crystal & symmetry & case & measured & method & remark & formation energy [eV per atom] \\
\hline
δ′-Ti2N & I41/amd & - & Ti2N (P42/mnm): formation enthalpy -397.4 kJ/mol (handbook value quoted as experimental) & DFT-PBEsol & - & -1.47 \\
FeCo$_5$Ti$_6$ & Immm, No. 71 & - & - & DFT (r2SCAN) & - & -0.40 \\
BaAlSiF & P4/nmm & - & - & DFT (r2SCAN) & - & -1.83 \\
Pd2AsTe & P-6m2 & - & - & hybrid DFT (HSE06) & - & -0.40 \\
Al$_2$Zr$_5$C$_3$ & R$\bar{3}$m, No. 166 & - & - & MACE-MPA-0 (machine-learned potential) & - & -0.74 \\
YCr4Cu3O12 & Im-3 & - & - & DFT (r2SCAN) & doubtful & -2.02 \\
HfTi2Zn2Al2 & Cm & Cm order with 50% unlike pairs & - & SevenNet-0 (machine-learned potential) & - & -0.34 \\
InNaPH & P6$_3$mc, No. 186 & - & - & AM05 & doubtful: it includes the strain energy of another functional's geometry & -0.24 \\
NbTaZnSr$_3$O$_9$ & P3m1, No. 156 & - & - & LAK & doubtful: it includes the strain energy of another functional's geometry & -3.13 \\
GaIn$_6$P$_2$Sb$_5$ & R3m, No. 160 & - & - & DFT (r2SCAN) & - & -0.20 \\
Ni3FeS4 & I-42m & - & - & BLYP & doubtful: it includes the strain energy of another functional's geometry & -0.33 \\
Al$_3$AgNi$_4$ & P4/mmm, No. 123 & - & - & DFT (r2SCAN) & - & -0.45 \\